First-principles data

| formula | space group | system | functional | remark | result | experiment |
|---|---|---|---|---|---|---|
| ZrPtSi | F-43m | neutral Li_i, 24-atom supercell, referenced to the pure elements | DFT (PBEsol) | - | ΔEf 0.58 eV | - |
| MgZnGe2O6 | C2/c | - | DFT (r2SCAN) | doubtful: it includes the strain energy of another functional's geometry | formation energy per atom -2.06 eV atom⁻¹ | - |
| vacancy-ordered double perovskite Rb2PdCl6 | - | (111) surface plane, 5.7 Å thick film | HSEsol | - | computed direct band gap 2.729 eV | - |
| thortveitite-type Mg2As2O7 | - | - | PET-OMat-S (machine-learned potential) | - | V/N 12.3 Å³/atom | volume = 11.77 Å³/atom (diffraction) |